Be1 S3 Zn2 (space group Cmc2$_{1}$)
functional: HSE06 hybrid DFT
magnetic moment per atom: 0.00 Bohr magnetons per atom

Cs1 Cu1 Li1 Na1 Te2 (space group P$\bar{4}$m2)
functional: HSE06+D3
calculated direct band gap: 1.77 eV
calculated band gap with SOC: 1.50 eV
mass density: 5.19 g/cm³
energy above the convex hull of competing phases: 35 meV per atom

Sr3Al10Si2 (space group I4/mmm), (116) surface
functional: r2SCAN meta-GGA
workfunction: 3.81 eV

HfTa2Nb2W12Os2 (space group C2/m), neutral Nb vacancy, Nb-rich
functional: r2SCAN meta-GGA
formation energy E$_{f}$: 4.10 eV

KNa2BiO4 (space group P2/c)
functional: HSE06 hybrid DFT
calculated direct band gap: 2.90 eV
calculated band gap with SOC: 2.85 eV

NaCl-type HfC, neutral C vacancy
functional: r2SCAN meta-GGA
neutral vacancy formation energy E$_{f}$ for the highest-electronegativity element: 1.51 eV
change in net spin moment caused by a single vacancy: 0.00 μB

Al1 Co2 Ge2(0001) surface (space group P$\bar{3}$m1), slab: large
functional: learned potential, on a structure that it relaxed and DFT didn't
COOH adsorption energy E$_{ads}$ by machine-learned force field (MLFF-optimised geometry, not re-optimised with DFT): -0.23 eV
HCOO adsorption energy E$_{ads}$ by machine-learned force field (MLFF-optimised geometry, not re-optimised with DFT): -0.33 eV
E$_{ads}$(COOH) − E$_{ads}$(HCOO) (MLIP energies, MLIP-relaxed geometry, no DFT relaxation): 0.10 eV

ZrIr2SnSb2 (space group P-4m2)
functional: r2SCAN+rVV10
V/N: 21.3 Å^3/atom

C1 Si1 (space group P$\bar{3}$m1)
functional: r2SCAN meta-GGA
V/N: 10.5 Å^3/atom
lab value: C1 Si1 (R3m): volume = 10.33 Å³/atom (diffraction)

In4AsP3 (space group P-43m)
functional: r2SCAN+rVV10
bulk elastic modulus: 68 GPa

SrBi4Te4 (space group P-3m1)
functional: r2SCAN+rVV10
G: 20 GPa
Young's modulus of elasticity: 51 GPa

RaSmCdPSe2 (space group Cmcm)
functional: r2SCAN meta-GGA
V/N: 29.0 Å^3/atom